With DFT (LDA), we obtain for V3CrPt12 [Im-3m, #229] an average volume per atom of 14 Å³/atom.
Calculations on Li12BiSb3 [Imm2] with DFT-r2SCAN yield an average volume per atom of 20 Å³/atom.
With DFT-PBEsol, we obtain for TbNbO4 [C2/c] an average volume per atom of 12 Å³/atom. As measured, it has a volume of 12.99 Å³/atom (296 K, diffraction).
Calculations on Ba3Li2ZnCd3Ga6 [C2, #5] with DFT-r2SCAN yield an average volume per atom of 24 Å³/atom.
Calculations on ilmenite nickel titanium oxide [R-3, #148] with DFT-PBEsol yield an average volume per atom of 10 Å³/atom. When it is measured, the volume is 10.08 Å³/atom (diffraction).
With PET-OMAD-S (machine-learned potential), we obtain for Pt2AgGa [Fmmm] an average volume per atom of 15 Å³/atom.
With DFT-PBEsol, we obtain for ScIrCoSn [F-43m, #216] an average volume per atom of 16 Å³/atom.
With DFT-PBEsol, we obtain for Rh2Pd [P-3m1, #164] an average volume per atom of 14 Å³/atom.